Simulation summary

r2SCAN predicts that AgInSn in Ima2 has an electron-phonon coupling strength λ of 0.977 and a mean free path le of conduction electrons at room temperature of 5.066 nm. HSE06 predicts that CdZn4S2Te3 in R3m has a unit-cell parameter a of 4.215 Å, a cell parameter along the c axis of 51.50 Å, a volumetric mass density of 5.160 g/cm3, a mean NN distance of 2.493 Å, a shortest S nearest-neighbour distance of 2.338 Å and a longest S–neighbour distance in the first coordination sphere of 2.569 Å. Experiment gives FeAl (Pm-3m) a volume of 12.32 Å³/atom (diffraction). PBEsol predicts that B2 iron monoaluminide has an atomic volume of 11.5 Å^3/atom. rVV10 gives H6O2ICl in R3m (-2% biaxial strain in the (0001) plane) (remark: without LO-TO splitting) a highest Γ-point phonon frequency of 2905 cm⁻¹. HSE03 predicts that AlRu2B2 in P4/mbm has an atomic volume of 10.1 Å^3/atom. LDA gives Sr2CaSbBr3 in P4/mmm an average electronic part of the relative permittivity of 5.197 and a long-wavelength refractive index n∞ averaged over polarisation directions of 2.280. LDA predicts that TiFeCoIn in F-43m has a bulk modulus K of 207 GPa. r2SCAN+D3(BJ)-ATM gives KNaS in P4/nmm an atomic volume of 25.2 Å^3/atom.